FeMnBr₄, 2D sheet / DFT (PBEsol) / work function 5.2 eV
Ti₄WC₅ (space group R3̄m, no. 166), -2.25% equibiaxial strain in (0001) / DFT (PBEsol) / lattice constant a 2.970 Å / lattice constant c 37.91 Å / density 7.488 g/cm³ / mean distance to the nearest neighbour 2.124 Å / shortest distance from W to its first shell of neighbours 2.142 Å / longest distance from W to its first shell of neighbours 2.142 Å
orthorhombic NiTiSi (space group Pnma, no. 62) / DFT (PBEsol) / computed band gap 0.0 eV
body-centered tetragonal ZnO / r2SCAN+D3(BJ) (remark: doubtful: it includes the strain energy of another functional's geometry) / energy relative to the wurtzite structure 37.81 meV/atom
LaAgPbSb (space group P4/nmm), +1.5% biaxial strain in the (110) plane / DFT (PBE) / volume 28 Å³/atom
alpha-SnO (space group P4/nmm), +1.5% biaxial strain in the (001) plane / PBE+D3(BJ) / lowest optical phonon at the zone centre (negative if imaginary) 108.0 cm⁻¹
cuprite Cu₂O, +3% [111] uniaxial strain / rigid-ion Morse (force field) / volume 13 Å³/atom; vs experiment: unstrained Cu2O (Pn-3m): volume = 12.97 Å³/atom (diffraction)
Mo2CoS4 (space group C2/m), -0.75% biaxial strain in the (010) plane / DFT (PBE) / longest distance from Mo to its first shell of neighbours 2.961 Å / strain normal to the (010) plane 0.487 %
α-quartz SiO₂, -1% equibiaxial strain in (0001) / PET-OMat-S (machine-learned potential) / energy relative to the unstrained cell 0.804 meV/atom / mean in-plane stress, positive in tension -0.980 GPa
RbKBrI (space group P4/mmm), +3.6% biaxial strain in the (001) plane, other dimensions held / revPBE+D3 / mean electron mass 0.41 m_e
Ni₃Pd₂ (space group Immm, no. 71), collinear AFM, moments changing sign from one (110) plane to the next / DFT-LDA (remark: doubtful: it includes the strain energy of another functional's geometry) / energy relative to the ferromagnetic start 45.72 meV per Ni atom
In₂ZnSe₄ (space group Aem2, no. 39), -1.2% equibiaxial strain in (001) / DFT (PBEsol) (remark: doubtful) / hole mass (harmonic mean over directions) 0.210 m_e
AlNaTe₂ (space group I4/mcm, no. 140), -1% equibiaxial strain in (001) / GLLB-SC / mean electron mass 0.32 m_e
GaB₃N₂P₂ (space group P3m1, no. 156) / r2SCAN+rVV10 / hole mass (harmonic mean over directions) 1.377 m_e
NbTaCN (space group P3m1, no. 156) / PET-OMat-S (machine-learned potential) / lowest optical phonon at the zone centre (negative if imaginary) 62.72 cm⁻¹
GeTaCSn (space group P3m1) / revPBE (remark: doubtful: it includes the strain energy of another functional's geometry) / energy of formation 0.6 eV/atom